At the r²SCAN level, Mg<sub>3</sub>Cd<sub>5</sub>B<sub>4</sub> [P-6m2, no. 187] shows a bulk modulus of 85 GPa.

At the r²SCAN+rVV10 level, KCuSb<sub>2</sub>TeSe<sub>3</sub> [Cmcm, no. 63] shows a theoretical band gap of 0.00 eV.

According to r²SCAN, CaGe(PO<sub>4</sub>)<sub>2</sub> [C2/c, no. 15] has a net moment of 0.00 μB per atom.

At the HSE level, BaBiF6 [C2] shows a theoretical least direct gap of 2.33 eV.

At the r²SCAN level, Zr3RhIr2Al3 [P-62m] shows an energy of formation of -0.99 eV per atom.

At the r²SCAN level, Na<sub>5</sub>Fe<sub>2</sub>Cr<sub>3</sub>S<sub>10</sub> [C2/m, no. 12] shows an energy of formation of -1.09 eV per atom.

According to GGA-PBE, Na<sub>3</sub>TaTe<sub>4</sub> [P-43m, no. 215] has a net moment of 0.00 μB per atom.

At the HSE level, Li<sub>3</sub>Ni<sub>2</sub>RuO<sub>6</sub> [C2/m, no. 12] shows a magnetisation of 0.00 T.

At the r²SCAN level, RbKAu<sub>2</sub>Te<sub>2</sub> [Pmma, no. 51] shows an energy of formation of -0.78 eV per atom.

According to r²SCAN, MnSn<sub>2</sub> (manganese distannide) [I4/mcm, no. 140] has a density of 7.68 g/cm³, an energy above competing phases of 49 meV/atom, a cohesive energy of 3.23 eV/atom and a states at Fermi level of 0.36 per eV per atom.

At the r²SCAN level, Eu<sub>2</sub>Pd<sub>5</sub>AuH [Ima2, no. 46] (remark: the magnetic order is undecided) shows a largest atomic moment of 6.57 μB, a magnetisation of 0.00 T, a size of the spin polarisation at Fermi level of 1 % and a lead of parallel spins over the best other order of -2 meV per magnetic atom.

According to r²SCAN+rVV10, Co<sub>3</sub>O<sub>4</sub> (cobalt(II,III) oxide) [P2/m, no. 10] has a volume of 9.3 Å³ per atom. In experiments on Co3O4 (Fd-3m), the volume is 9.43 Å³/atom (301 K, diffraction).

At the r²SCAN+rVV10 level, monoclinic KMnO2 [P21/m] shows a volume of 13.8 Å³ per atom.

At the GGA-PBEsol level, Lu<sub>2</sub>Se<sub>3</sub> (lutetium(III) selenide) [P2<sub>1</sub>/m, no. 11] shows an energy of formation of -1.77 eV per atom.

According to r²SCAN, ScRh<sub>2</sub>Sb [Fm-3m, no. 225] has a density of 9.36 g/cm³, a cohesive energy of 5.19 eV/atom and a states at Fermi level of 0.922 per eV per atom.

At the r²SCAN level, V<sub>3</sub>Pt [P4/mmm, no. 123] (no spin) shows a density of 10.55 g/cm³, a cohesive energy of 5.25 eV/atom and a states at Fermi level of 1.116 per eV per atom.